DFT results

r2SCAN meta-GGA run on orthorhombic VMn2B4 (Immm) finished: net magnetic moment = 0.65 μB/atom
r2SCAN meta-GGA run on Na5TaSi2O9 (P4mm) finished: net magnetic moment = 0.00 μB/atom
r²SCAN+rVV10 run on TlSiH2Br (P21/m) finished: net magnetic moment = 0.00 μB/atom
optB86b-vdW run on TaS2 (C2/m) finished: net magnetic moment = 0.00 μB/atom
r2SCAN meta-GGA run on cubic ScRh2Al (Fm-3m) finished: net magnetic moment = 0.00 μB/atom
r2SCAN meta-GGA run on rhombohedral NaCdTa2S4 (R-3m) finished: net magnetic moment = 0.00 μB/atom
DFT (PBEsol) run on hexagonal BaTaNbO6 (P-6) finished: net magnetic moment = 0.00 μB/atom
r2SCAN meta-GGA run on ScZr2N3 (I4/mmm) finished: net magnetic moment = 0.00 μB/atom
r2SCAN meta-GGA run on quaternary Heusler MnCoNiSn (F-43m) finished: net magnetic moment = 1.49 μB/atom; vs experimental value: saturation moment per atom = 1.2 μB (5 K, magnetisation isotherm to 50 kOe)
r²SCAN+rVV10 run on tetragonal ThIrSi3 (I4mm) finished: net magnetic moment = 0.00 μB/atom
r2SCAN meta-GGA run on PtGeSe (P213) finished: net magnetic moment = 0.00 μB/atom
r²SCAN+rVV10 run on monoclinic RbKSiS3 (C2/m) finished: net magnetic moment = 0.00 μB/atom
r²SCAN+rVV10 run on CsSc2In3Te8 (C2/m) finished: net magnetic moment = 0.00 μB/atom
r2SCAN meta-GGA run on hexagonal MgCu2Si (P63/mmc) finished: net magnetic moment = 0.00 μB/atom
r²SCAN+rVV10 run on orthorhombic K3NaHfTe4 (Pnma) finished: net magnetic moment = 0.00 μB/atom
r2SCAN meta-GGA run on cubic CaZrH6 (Pm-3) finished: net magnetic moment = 0.00 μB/atom
rev-vdW-DF2 run on triclinic GaIBr4Cl4 (P1) finished: net magnetic moment = 0.00 μB/atom
r²SCAN+rVV10 run on Ag2ZnCl6 (C222) finished: net magnetic moment = 0.00 μB/atom
r²SCAN+rVV10 run on cubic Lu2RuZn (Fm-3m) finished: net magnetic moment = 0.00 μB/atom
DFT (PBEsol) run on hexagonal potassium graphite (P6/mmm) finished: net magnetic moment = 0.00 μB/atom
r²SCAN+rVV10 run on trigonal Nb5B8Cl2 (P-3m1) finished: net magnetic moment = 0.00 μB/atom
DFT (PBEsol) run on orthorhombic Zr3InN (Imma) finished: net magnetic moment = 0.00 μB/atom
r2SCAN meta-GGA run on tetragonal Pt3CuAl8 (P4/mmm) finished: net magnetic moment = 0.00 μB/atom
r2SCAN meta-GGA run on soda niter (sodium nitrate) finished: net magnetic moment = 0.00 μB/atom